Computed values

crystal  space group  case  functional  volume in PBEsol [Å³ per atom]  formation energy in PBEsol [eV per atom]  largest moment on an atom in PBEsol [μB]  lab value
gamma-MnO2  C2/m  compare: elements  PBEsol  9.47  -1.725  2.28  volume = 9.73 Å³/atom (diffraction); MnO2 (Braunstein): formation enthalpy = -520 kJ/mol, or -1.8 eV/atom (298 K)